First-principles data

Crystal	Symmetry	System	Theory	Cell volume per atom [Å³/atom]	experiment
cubic dimagnesium stannide	-	-	PET-OMat-S (machine-learned potential)	26.3	volume 25.73 Å³/atom (diffraction)
CdHgZn2S4	P3m1, #156	-	PBEsol	22.0	-
BiAs3Se2Te4	Imm2	-	PET-OMAD-S (machine-learned potential)	26.1	-
cristobalite-type BAsO4	I-4	-	revPBE	12.4	volume 11.26 Å³/atom (diffraction)
InGaAlP3	Imm2, #44	-	PBEsol	21.9	-
Mg2CdZn3Se6	P3m1, #156	+1% (11-20) biaxial strain	PBEsol	24.8	-
Co2Pd	P-3m1, #164	+0.75% uniaxial deformation along [0001]	PET-OMat-S (machine-learned potential)	12.6	-
RbFeB3O6	P-1	-	PBE+U	14.1	-